Computed values

Experimentally, NiTiO3 (R-3) has a volume of 10.11 Å³/atom (diffraction). GGA-PBEsol predicts that ilmenite-type NiTiO3 has a mean atomic volume of 9.8 Å^3/atom. r2SCAN meta-GGA gives a neutral S vacancy (4-fold site) in Nb4GaS8 (space group F-43m) (26-atom cell, from the pure elements) (remark: doubtful: it includes the strain energy of another functional's geometry) a formation enthalpy of 3.04 eV. TM predicts that neutral Te on the In site in BaIn2Te4 (space group I422) (simulation box of 28 atoms) (remark: doubtful) has a theoretical widest DOS gap near the Fermi level EF of 0.372 eV. r2SCAN+rVV10 gives the (1 1 0) surface of Zr3Fe2Rh (space group P4/mmm) (9.0 Å thick film) an electronic DOS in a window of about ±0.2 eV centered on the Fermi energy of 0.823 states/eV per atom, a spin polarisation near the Fermi level of -39.63 % and a largest single-site spin moment (m_max) of 2.493 μ_B. PBEsol+SOC predicts that NaLa2FeO6 (space group R-3) has a largest single-site spin moment (m_max) of 2.321 μ_B and a highest atom-resolved orbital moment mL in absolute value of 0.003 μ_B. GGA-PBEsol gives the (111) surface of Sr2Rh (space group Fm-3m) (8.3 Å film) an electronic DOS in a window of about ±0.2 eV centered on the Fermi energy of 1.037 states/eV per atom. HSE06 hybrid DFT predicts that the (0 0 1) surface of FePt3Ga (space group C2/c) (6.6 Å thick film) has a theoretical band gap of 0.00 eV. GGA-PBEsol gives a neutral Al vacancy (site 1 of 3) in TiRu6Al5 (space group I4/mmm) (24-atom cell) an electronic DOS in a window of about ±0.4 eV centered on the Fermi energy of 0.860 states/eV per atom. PBEsol+D3(BJ) predicts that a neutral missing Cd atom (site 1 of 2) in MgCd2Zn3Te6 (space group Cm) (simulation box of 36 atoms) (remark: doubtful) has a cell spin magnetic moment of 0.408 μ_B and a largest single-site spin moment (m_max) of 0.054 μ_B. TASK gives Zn2Cu2Sn3SiP8 (space group C2) a theoretical band gap of 0.00 eV. r2SCAN meta-GGA gives Cu replacing Ca in Ca3PBr3 (space group Pm-3m) (doped with 8.33% copper) (remark: doubtful: the moment doesn't fit the electron count, so bands are partly filled on this k-mesh) a cell spin magnetic moment of 0.852 μ_B and a largest single-site spin moment (m_max) of 0.351 μ_B. PET-OMat-S (machine-learned potential) gives the (10-10) surface of CoPtCu4 (space group P-3m1) (6.7 Å film) a specific surface energy of 1.67 J m-2. rev-vdW-DF2 gives S replacing Te (site 1 of 3) in ZrTe3 (space group P2_1/m) (1 out of 24) an electronic DOS in a window of about ±0.4 eV centered on the Fermi energy of 0.280 states/eV per atom. BLYP predicts that Br substituting for Se in SrSe2 (space group C2/c) (1 in 16) has a theoretical widest DOS gap near the Fermi level EF of 0.509 eV and a theoretical energy gap between occupied and unoccupied states of 0.000 eV. HSE06+D3 predicts that a two-dimensional (2D) nanosheet of Mo2SSe3 (space group Pmc2_1) (2 layers thick) has a theoretical minimum direct energy gap of 1.789 eV. MACE-MPA-0+D3(BJ) (machine-learned potential) predicts that Ga6P5Sb (space group Cm) has a B0 of 80 GPa. GGA-PBEsol gives S replacing O (4-fold site) in Mg2BiPO6 (space group Cmcm) (1 out of 24) an energy of substitution of 3.58 eV. rMS-RPBEl predicts that the (1 1 0) surface of LiZrRhPb (space group F-43m) (9.2 Å thick film) has an electron affinity χ of 2.87 eV. DFT-LDA predicts that Nb3B2 (space group P4/mbm) has an electronic DOS in a window of about ±0.4 eV centered on the Fermi energy of 0.327 states/eV per atom. MACE-MPA-0 (machine-learned potential) gives V5Si (space group Cmmm) a mean atomic volume of 12.9 Å^3/atom. r2SCAN meta-GGA gives Pt3Cu4 (space group R3) an enthalpy of formation of -0.12 eV per atom. GGA-PBEsol predicts that the (11-20) surface of HfZr3Sb2P2 (space group P3m1) (7.6 Å thick film) has an electronic DOS in a window of about ±0.2 eV centered on the Fermi energy of 0.571 states/eV per atom. r2SCAN meta-GGA gives Pb substituting for Sc (site 2 of 4) in YSc4InN6 (space group Pm) (1 in 16) a unit-cell edge length a of 5.663 Å, a lattice constant b of 3.270 Å, a cell length c of 7.992 Å, an average bond length at the dopant site (6 nearest neighbors) of 2.438 Å and a lattice volume change on a per-atom basis of 1.556 %. HSE06 hybrid DFT gives the (1 0 0) surface of V5Sn (space group Cmmm) (6.5 Å thick film) (remark: doubtful: it includes the strain energy of another functional's geometry) a specific surface energy of 2.52 J m-2. HSE06 hybrid DFT predicts that a neutral missing Ru atom in ScRu2P2 (space group I4/mmm) (25-site supercell, all Δμ = 0 relative to the elemental phases) (remark: doubtful: it includes the strain energy of another functional's geometry) has a formation enthalpy of 2.19 eV. r2SCAN meta-GGA predicts that Ge replacing Si (site 3 of 7) in MoSi7C8 (space group P3m1) (doped with 14.3% germanium) has a unit-cell edge length a of 3.106 Å, a cell length c of 20.77 Å, an average bond length at the dopant site (4 nearest neighbors) of 1.943 Å and a lattice volume change on a per-atom basis of 1.865 %. SevenNet-l3i5 (machine-learned potential) predicts that Ni17Si (space group P-6m2) (pair in the far arrangement) has a pair interaction energy (negative = attractive) of -0.083 eV. GGA-PBEsol predicts that the (0 0 1) surface of NaVF4 (space group P2_1/c) (11.0 Å thick film) has a largest single-site spin moment (m_max) of 1.632 μ_B. GGA-PBEsol predicts that a neutral F interstitial defect in RbMgIrCl6 (space group P312) (simulation box of 27 atoms) has a cell spin magnetic moment of 1 μ_B and a largest single-site spin moment (m_max) of 0.216 μ_B. HSE06 hybrid DFT gives neutral Au on the Ir site in Ti2Ir2Au (space group P4/mbm) (30-site supercell, all Δμ = 0 relative to the elemental phases) (remark: doubtful: it includes the strain energy of another functional's geometry) a formation enthalpy of 0.96 eV. GGA-PBEsol gives the (1 0 1) surface of U2SbN2 (space group I4/mmm) (7.3 Å thick film) a specific surface energy of 1.45 J m-2. r2SCAN meta-GGA predicts that Co substituting for Ni in V7Ni (space group Im-3m) (1 in 4) has an energy of substitution of -0.09 eV.